Crystal	Space group	System	measured	Theory	Remark	Theoretical electronic band gap [eV]
WSSe	P-6m2	+3.6% shear strain between [1-100] and [0001]	WSSe (P3m1): optical gap = 1.9 eV (film, 1 layer, 0 K, photoluminescence)	rVV10	-	0.70
tetragonal ZrYP2	No. 123	-	-	HISS	-	0.00
Ca4Zn3HgAs4	P1	-	-	HISS	-	1.05
Ca3PBrI2	Pm	on the lattice of Cd3PBrI2	-	hybrid DFT (HSE06)	-	2.83
orthorhombic CuSiO3	No. 51	(001) biaxial strain, ε∥ = +1%, ε⊥ = 0	unstrained CuSiO3 (dehydrated dioptase, R-3): band gap = 3.52 eV (powder, 300 K, UV-VIS reflectance)	PBEsol+SOC	not the ground state	0.31
orthorhombic PdLi2F3Cl	No. 38	-	-	hybrid DFT (HSE06)	-	2.13
monoclinic NbCaBa2Se6	No. 12	-	-	hybrid DFT (HSE06)	-	0.00
tetragonal TiCu4S4	No. 121	-	-	HLE17	-	1.63